First-principles data

We ran vdW-DF2 on MgK2GeSe4 (I-42m, #121) and found that its calculated energy band gap is 1.37 eV.
When InAsO4 (I41/a) is calculated with HSE06@PBE, the calculated energy band gap is 3.20 eV.
We ran HSE06 hybrid DFT on ZnSe (+3.38% shear strain between [110] and [001]) and found that its calculated energy band gap is 2.32 eV. In the lab, unstrained ZnSe (sphalerite, F-43m) shows a band gap of 2.58 eV (at Γ).
When GaPt2Ca2 (Immm, #71) (on the lattice of Ca2Pt2Sn) is calculated with WC, the calculated energy band gap is 0.00 eV.
We ran MS2 on CuCa4 (Pm-3m, #221) and found that its calculated energy band gap is 0.00 eV.
We ran DD-r2SCANH on HfS2 (C2/m, #12) and found that its calculated energy band gap is 2.04 eV. In the lab, HfS2 (P-3m1) shows a band gap of 1.96 eV (n-type).
When AgPO3 (C2/m, #12) is calculated with r2SCAN50, the calculated energy band gap is 5.58 eV.
When HgCsBrICl (P21/m, #11) is calculated with HSE06 hybrid DFT, the calculated energy band gap is 3.18 eV.
When RhCaO6I (P312, #149) is calculated with RS-DDH, the calculated energy band gap is 3.73 eV.
When ordered Ba0.5Sr0.5AlGaO4 (P-3, #147) (+1% biaxial strain in the (0001) plane, other dimensions held) is calculated with HSE06 hybrid DFT, the calculated energy band gap is 5.28 eV.
We ran DFT (PBEsol) on VPtGa (F-43m) (on the lattice of NbPtGa) and found that its calculated energy band gap is 0.21 eV.
When FeVSb (P63/mmc, #194) (-3% uniaxial strain along [1-100]) is calculated with HSE06 hybrid DFT, the calculated energy band gap is 0.00 eV.
We ran r2SCAN meta-GGA on SrTiO3 (P21/m) and found that its calculated energy band gap is 4.49 eV. In the lab, SrTiO3 (perovskite) shows a band gap of 3.2 eV (indirect, approximate).
We ran HSE06 hybrid DFT on AlMgBa2BO6 (R3m, #160) and found that its calculated energy band gap is 5.28 eV.
When Ge3Si6C (Cm, #8) (+1.5% uniaxial strain along [001]) is calculated with HISS, the calculated energy band gap is 0.86 eV.
We ran DFT (PBEsol) on MgZn2SeTe2 (Imm2) (+6.75% shear strain between [100] and [010]) and found that its calculated energy band gap is 1.45 eV.
When RuB (Immm, #71) is calculated with SOGGA, the calculated energy band gap is 0.00 eV.
We ran rMS-RPBEl on MgZnO2 (P4/nmm) (at 4 GPa) and found that its calculated energy band gap is 2.15 eV. In experiments on MgZnO2 (alloy, P63mc), the band gap is 4.5 eV (film).
We ran LDA (VWN) on ordered Mg0.5Zn0.5Te (P-4m2, #115) (+1% biaxial strain in the (100) plane) and found that its calculated energy band gap is 1.26 eV.
We ran mBEEF on GaCrCu2O4 (C2/m, #12) and found that its calculated energy band gap is 1.68 eV. As measured, CuGa0.5Cr0.5O2 (alloy, rhombohedral delafossite, R-3m) has a band gap of 2.79 eV (film, 300 K, UV-Vis transmittance).
We ran r2SCAN meta-GGA on Zn2CdHgS4 (P-42m) and found that its calculated energy band gap is 1.36 eV.
We ran rev-vdW-DF2 on SnInCu6 (Fm-3m, #225) (on the lattice of Ag6InSn) and found that its calculated energy band gap is 0.00 eV.
We ran GLLB-SC on ilmenite SnZnO3 (-1.5% biaxial strain in the (0001) plane) and found that its calculated energy band gap is 3.63 eV. Experiment gives unstrained SnZnO3 (R-3) an optical gap of 3.7 eV (at an unstated temperature, by optical absorption).
When Co2PrB2 (I4/mmm, #139) is calculated with HSE06 hybrid DFT, the calculated energy band gap is 0.00 eV.